CaSc2S4 in Pnma; DFT (r2SCAN); cell volume per atom: 20.8 Å³/atom; vs lab value: volume 20.63 Å³/atom (diffraction)
O8Ru2TaW in Imm2; DFT (r2SCAN); cell volume per atom: 11.0 Å³/atom
K4Nb12O19 in I4/mmm; DFT (r2SCAN); cell volume per atom: 13.5 Å³/atom
FLiMgO in P-6m2; DFT (r2SCAN); cell volume per atom: 10.4 Å³/atom
AuCNb2 in Cmcm; DFT (r2SCAN); cell volume per atom: 14.7 Å³/atom
O4PbSc2 in Pnma; DFT (r2SCAN); cell volume per atom: 12.8 Å³/atom
O87SeTa15VW16 in R3m; r2SCAN+rVV10; cell volume per atom: 15.4 Å³/atom
HgIn2P4Sn in P-42m; DFT (PBEsol); cell volume per atom: 25.2 Å³/atom
Ba2Mg4Cu6Si3 in R-3m; DFT (r2SCAN); cell volume per atom: 19.1 Å³/atom
NNb3Y2 in P4/nmm; DFT (r2SCAN); cell volume per atom: 19.1 Å³/atom
Al36Fe17 in P4/mmm, without spin polarization; DFT (r2SCAN); cell volume per atom: 12.7 Å³/atom
IrNiPt2Ru3 in Pnma; DFT (r2SCAN); cell volume per atom: 13.8 Å³/atom
Cs2Li2SSe in P-6m2; hybrid DFT (HSE06); cell volume per atom: 29.4 Å³/atom
KNb13O33 in P1; DFT (r2SCAN); cell volume per atom: 14.2 Å³/atom
Bi2Pt in P31m; r2SCAN+D4; cell volume per atom: 26.2 Å³/atom; vs lab value: Bi2Pt (Pa-3): volume 25.09 Å³/atom (diffraction)
As6HgSi3Zn2 in Pna2_1; DFT (r2SCAN); cell volume per atom: 22.3 Å³/atom
BiO4Sc in I4_1md; DFT (r2SCAN); cell volume per atom: 13.0 Å³/atom
In3O20Re5Tl2 in C2/c; DFT (r2SCAN); cell volume per atom: 17.8 Å³/atom
B3In2O9Y in C2/c; hybrid DFT (HSE06); cell volume per atom: 10.3 Å³/atom
Ti2FeCo3GaGe in R3m; DFT (r2SCAN); cell volume per atom: 12.3 Å³/atom
Al2Cd3F12 in Ia-3d; r2SCAN+rVV10; cell volume per atom: 12.0 Å³/atom
P2Ti in C2/m; DFT (r2SCAN); cell volume per atom: 15.5 Å³/atom
Al7Co2Ga3Zr2 in Pmm2; DFT (r2SCAN); cell volume per atom: 15.8 Å³/atom
Mg7Pt8Tl in P4/mmm; DFT (r2SCAN); cell volume per atom: 15.8 Å³/atom